Calculated properties

Task: estimate the rev-vdW-DF2 result for a bismuth substitutional on tellurium (site 1 of 4) in trigonal Ti3MoSe4Te4 in P3m1 (25% Bi).
Answer: N(E) within ~0.4 eV of E_F 0.559 states/eV per atom

Q: What does DFT (PBEsol) give for D03 Fe3Ni?
A: The N(E) within ~0.4 eV of E_F is 1.113 states/eV per atom, the spin polarisation in the vicinity of the Fermi level is -47.19 %, the modulus of rigidity (Hill average) is 82.15 GPa, the VRH Young's modulus is 217.6 GPa, the largest local spin magnetic moment μ_spin is 2.633 μB and the ν_H is 0.324.

Task: estimate the DFT (LDA) result for tetragonal CaFe2PAs in I4mm (remark: doubtful: it includes the strain energy of another functional's geometry).
Answer: E_form -0.8 eV per atom

Task: estimate the DFT (PBE) result for monoclinic Ag6AsPS8 in Pm.
Answer: electron band mass 0.18 m0

Task: estimate the DFT (PBEsol) result for a neutral Ge vacancy in B20 CoGe in P213 (32-atom cell, Co-rich).
Answer: formation energy E_f 1.5 eV

Task: estimate the HSE06@PBE result for β-GaS in P63/mmc.
Answer: calculated energy gap 2.2 eV
As measured, it has a band gap of 2.5 eV.

Q: What does MACE-MPA-0 (machine-learned potential) give for triclinic ordered Na2Mg0.5Zn0.5SiO4 in P1?
A: The average volume per atom is 13 Å3/atom.

Task: estimate the PBE0@PBE result for α-GaPO4 in P3_121.
Answer: calculated energy gap 7.4 eV
As measured, GaPO4 (P3121) has a band gap of 7.1 eV.